First-principles data

[DFT (r2SCAN)] In3IrRh2 (space group Cmmm): electronic DOS at the Fermi energy = 0.55 per eV per atom
[DFT (r2SCAN)] Al5Bi3O12 (space group Ia-3d): VB1–VB2 splitting = 0.00 eV
[DFT (r2SCAN)] AmBaF5 (space group C2/c): Am-site μ_spin magnitude (incl. SOC) = 5.29 Bohr magnetons
[DFT (r2SCAN)] Mg2Ga2Al (space group P4/mbm): modulus of rigidity (G) = 25.9 GPa, Young's modulus (Y) = 68.2 GPa, negative ratio of transverse to axial strain = 0.31, density = 3.78 g/cc, B = 60.8 GPa, universal anisotropy = 0.36
[DFT (r2SCAN)] Al2PtIr (space group P4/mmm): occupation n_5d per Pt atom = 9.1, occupied Pt 5d band centre relative to E_F = -4.73 eV, occupation n_5d per Ir atom = 8.2, occupied Ir 5d band centre relative to E_F = -3.94 eV, occupation n_3p per Al atom = 2.2, occupied Al 3p band centre relative to E_F = -5.56 eV
[r2SCAN+U] K3CdMn2F9 (space group P-3m1): m_e* = 0.56 m0
[hybrid DFT (HSE06)] C17H15ClO2 (space group P2_1): computed electronic band gap = 2.72 eV
[DFT (r2SCAN)] RhTa2Si2 (space group C2/m): ε′(633 nm) = 6.1, imaginary permittivity ε″ at 633 nm = 22
[r2SCAN+rVV10 shifted to the HSE06 gap] CH4BaN6O4 (space group P-1): optical absorption edge at 1 μm⁻¹ (direct transitions only) = 4.29 eV, computed absorption onset energy minus bandgap = 0.02 eV, optical absorption edge at 10 μm⁻¹ (direct transitions only) = 4.38 eV, direct contribution to the absorption coefficient at 589 nm = 0.00 per μm, limiting efficiency of a 0.5-micrometre-thick solar cell based on the direct absorption spectrum = 0.0 %
[r2SCAN+rVV10 shifted to the HSE06 gap] tin(IV) selenide (SnSe2) (space group Ibam): static index of refraction (electronic only) = 2.48, ion-clamped dielectric constant = 6.16, refractive index at a wavelength of 589 nm = 2.71, Δn(λ → ∞) = 0.296, birefringence at 589 nm = 0.292, optical absorption edge at 1 μm⁻¹ (direct transitions only) = 2.64 eV [expt.: SnSe2 (CdI2 type, P-3m1): size of the birefringence = 0.38 (single crystal, at 1000 nm); SnSe2 (P-3m1): refractive index = 2.88 (along c), electronic permittivity = 10.7 (in the basal plane)]
[DFT (r2SCAN)] PdSrGe2 (space group Cmcm): imaginary dielectric function ε_2 (interband only) at 3 eV = 9.1, imaginary dielectric function ε_2 (interband only) at 5 eV = 7.3
[DFT (r2SCAN)] Ti6ZnGa2 (space group C2/m): occupation n_4p per Ga atom = 2.7, occupied Ga 4p band centre relative to E_F = -2.59 eV
[DFT (r2SCAN)] In3CuLa2 (space group Pmm2): 11 component of the elastic stiffness tensor in Voigt notation = 63.4 GPa, 12 component of the elastic stiffness tensor in Voigt notation = 42.1 GPa, 13 component of the elastic stiffness tensor in Voigt notation = 41.4 GPa, 22 component of the elastic stiffness tensor in Voigt notation = 127 GPa, 23 component of the elastic stiffness tensor in Voigt notation = 39.9 GPa, 33 component of the elastic stiffness tensor in Voigt notation = 127 GPa
[r2SCAN+rVV10] C22H38F6MnN8O4P (space group P-1): formation enthalpy = -0.46 eV/atom
[r2SCAN+rVV10] Sr5GeBi2 (space group Pnma): VB1–VB2 splitting = 0.00 eV
[r2SCAN+rVV10] BaSb2S4 (space group Cc): VB1–VB2 splitting = 0.06 eV